compound; space group; system; theory; remark; result; lab value
Bi3PTe2; C2/c; -; r²SCAN+rVV10; -; "intermediate-to-maximum principal plasma frequency ratio 0.67; flat-surface absorptance averaged over the solar spectrum 22 %; visible light transmittance of a film 200 nm thick 0.00 %; plasmonic figure of merit −ε′/ε″ at 555 nm 1.36; R at 555 nm 81 %; ΔR between polarizations at 555 nm 5 points"; -
CaPrSi3; Cmcm; -; r²SCAN; -; mean atomic volume 21.9 Å³/atom; -
KPrTe2; R-3m; -; HSE; 4f levels left out; computed smallest valence-to-conduction band separation at the same k-point 2.65 eV; -
Zn2NiSeO6; C2/c; -; HSE; without scattering by spins; "lattice thermal conductivity along the a axis at 300 K from the Boltzmann transport equation with HSE06 10.34 W/m·K; HSE06 phonon thermal conductivity in the b direction at 300 K from Boltzmann transport theory 13.44 W/m·K; component of the lattice thermal conductivity tensor along c at 300 K (DFT-HSE06, BTE) 14.43 W/m·K; orientation-averaged phonon thermal conductivity at 300 K excluding phonon-isotope scattering (BTE with the HSE06 hybrid functional) 12.95 W/m·K; κph at 300 K along the most thermally conductive direction, from the BTE at the HSE06 level 14.46 W/m·K"; -
Ni2Rh; Immm; (013) surface; r²SCAN; -; E_surf 2.08 J/m^2; -
CaBr4; P-1; -; r²SCAN; -; "LTC in the direction of easiest heat flow at 300 K from the phonon Boltzmann equation at the r2SCAN level 1.01 W/m·K; r2SCAN gain in phonon thermal conductivity at 300 K with all elements monoisotopic 0.22 %"; -
HfTe2; P-3m1; -; vdW-DF-cx; -; "density ρ 8.29 g/cm3; formation energy with respect to competing phases -81 meV/atom; DOS at the Fermi level 0.30 per eV per atom"; -
spinel CuCr2S4; -; -; r²SCAN; -; B0 97 GPa; -
Ga3AlN4; Pm; -; HSE; -; computed smallest valence-to-conduction band separation at the same k-point 3.76 eV; Ga3AlN4 (alloy, P63mc): band gap 3.95 eV (film, 106 nm, 300 K, spectroscopic ellipsometry)
Ba2Cd2Bi3; C2/m; -; Meep, on r²SCAN+rVV10; -; "wire-grid extinction ratio (ER) at λ = 193 nm 8.4 dB; transmittance of the wire-grid polariser at a wavelength of 193 nm 24 %"; -
Cu2FeF9; P-3m1; -; r²SCAN+U; -; "maximum on-site magnetic moment 3.95 μB; spontaneous magnetization 0.00 T; energy gain of the FM state over the most stable alternative spin configuration -394 meV per magnetic atom"; -
La2BiTe; R-3m; -; r²SCAN+rVV10, from the optical spectrum; -; Drude plasma frequency 3.77 eV; -
Cu2ScSe3; C2/m; (40-1)-oriented surface; r²SCAN; -; WF 5.45 eV; -
MgZnO2; P3m1; -; r²SCAN; -; "density ρ 4.28 g/cm3; formation energy with respect to competing phases 53 meV/atom; cohesive energy 4.47 eV per atom"; -
MgZn4Se5; Cmc21; -; r²SCAN; -; "density ρ 4.82 g/cm3; formation energy with respect to competing phases 10 meV/atom; cohesive energy 2.99 eV per atom"; -
orthorhombic MgSnN2; -; -; r²SCAN's bands fitted to HSE06's (with spin-orbit coupling); -; Eg used (HSE06+SOC) 2.28 eV; -
Zr3SiO8; I-42m; -; HSE; -; computed smallest valence-to-conduction band separation at the same k-point 5.86 eV; -
Sc5AsTe5; C2/m; -; derived from Eliashberg theory (on r²SCAN's linear response, with PBEsol's spin-orbit correction); -; thermodynamic critical field Hc at 0 K 0 mT; -
filled skutterudite LaFe4As12; -; -; r²SCAN; -; "maximum on-site magnetic moment 0.37 μB; spontaneous magnetization 0.04 T; magnitude of the spin polarisation of the Fermi-level density of states 97 %; energy gain of the FM state over the most stable alternative spin configuration 4 meV per magnetic atom"; saturation moment per atom 0.00353 μB (filled skutterudite)
Li2AgGa; F-43m; spin-orbit: if heavy; r²SCAN; -; "lowest principal value of ρe-ph at 300 K from r2SCAN with any correction for spin-orbit interaction 8.15 micro-ohm cm; resistivity anisotropy ρ_max/ρ_min (r2SCAN, with any spin-orbit correction) 1.00; phonon-limited resistivity at 77 K from the Ziman formula (r2SCAN, including any spin-orbit correction) 1.33 micro-ohm cm; phonon-limited TCR at 300 K (r2SCAN, including any SOC correction) 0.370 % per K; Drude relaxation time at 300 K (r2SCAN, with any spin-orbit correction) 10.0 fs; unscreened free-carrier plasma energy (r2SCAN meta-GGA, any SOC correction included) 7.75 eV"; -
FeSi-type RuSi; P213; -; full matrix elements in PBEsol, on HSE06's bands; -; electron mobility μe (full matrix elements) 9 cm² V⁻¹ s⁻¹; -
AlICl2; C2/m; -; r²SCAN+rVV10; -; "modulus of rigidity (G) 3 GPa; Young's modulus E 9 GPa"; -
1H-CaAlSi; -; -; r²SCAN; -; electrical resistivity due to phonon scattering at 300 K along the least resistive direction 35.58 micro-ohm cm; -
Ca4Ni2RuC5; C2/m; -; r²SCAN; the magnetic order is undecided; "maximum on-site magnetic moment 0.14 μB; spontaneous magnetization 0.02 T; magnitude of the spin polarisation of the Fermi-level density of states 11 %; energy gain of the FM state over the most stable alternative spin configuration -1 meV per magnetic atom"; -